Simulation summary

tetragonal CsAgCl2 was studied in optPBE-vdW, where its computed band gap equals 2.3 eV. Experiment gives CsAgCl2 (Cmcm) an optical gap of 4.17 eV (powder, UV-vis spectrum).
Within HSE06, Cs2CaMg2S4 in C2/m is found to have a computed band gap of 3.9 eV.
Within HSE06, SnGe2STe2 in P3m1 (under 4 GPa) is found to have a computed band gap of 0.5 eV.
Within HSE06, Mo2SSeTe2 in R3m (+2.4% biaxial strain in the (0001) plane) is found to have a computed band gap of 0.5 eV.
CaCuF6 in R-3 (-1.6% biaxial strain in the (0001) plane) was studied in HSE06 (remark: doubtful: the run may have ended in a false, metastable or unconverged electronic or spin state), where its computed band gap equals 0.0 eV.
Within HSE06, Sr2GeO4 in Fddd is found to have a computed band gap of 5.2 eV.
Within r2SCAN, ZrMoW4 in F-43m is found to have a computed band gap of 0.0 eV.
Within evGW0@r²SCAN, CdZrSeO6 in P312 is found to have a computed band gap of 3.5 eV.
Within HSE06+D3(BJ), CuAgSe4O10 in P-1 is found to have a computed band gap of 1.8 eV.
Within r2SCAN, HfAu3 in R-3m is found to have a computed band gap of 0.0 eV.
Within HSE06, Pb4SSe2Te in P4/mmm is found to have a computed band gap of 0.6 eV.
Within GW (G0W0@r²SCAN), Ti3N4 in I-43d (fixed Zr3N4 cell) is found to have a computed band gap of 1.0 eV. As measured, unstrained Ti3N4 (phase not stated) has an optical gap of 0.93 eV.
Within DSH+SOC, BeCdZn2Te4 in R3m is found to have a computed band gap of 2.1 eV.
Within HSE06, GaBr2I in P63/mmc is found to have a computed band gap of 1.8 eV.
Within r2SCAN, CsKAgSb in P21/m is found to have a computed band gap of 1.3 eV.
Rb2AuBr in R-3m (fixed Rb2AuCl cell) was studied in HSE06, where its computed band gap equals 3.3 eV.
RhCu in P4mm (on the lattice of PtCu) was studied in HSE06, where its computed band gap equals 0.0 eV.
Within PBEsol, Zn2SbTe in Amm2 is found to have a computed band gap of 0.0 eV.
Within PBEsol+DMFT, Mg2RuGa3 in R-3m is found to have a computed band gap of 0.0 eV.
Within MGGAC, SnHfSi2O8 in C2/m is found to have a computed band gap of 4.0 eV.
Within HSE06, Ga3NP2 in I-4m2 is found to have a computed band gap of 1.1 eV.
Within LAK, ZnHgO2 in C2/c (-1.5% biaxial strain in the (001) plane) is found to have a computed band gap of 1.4 eV.
Y2CuIn in P4/mmm was studied in HSE06, where its computed band gap equals 0.0 eV.
MgZnCd5Te7 in Cm was studied in r²SCAN+rVV10, where its computed band gap equals 1.4 eV.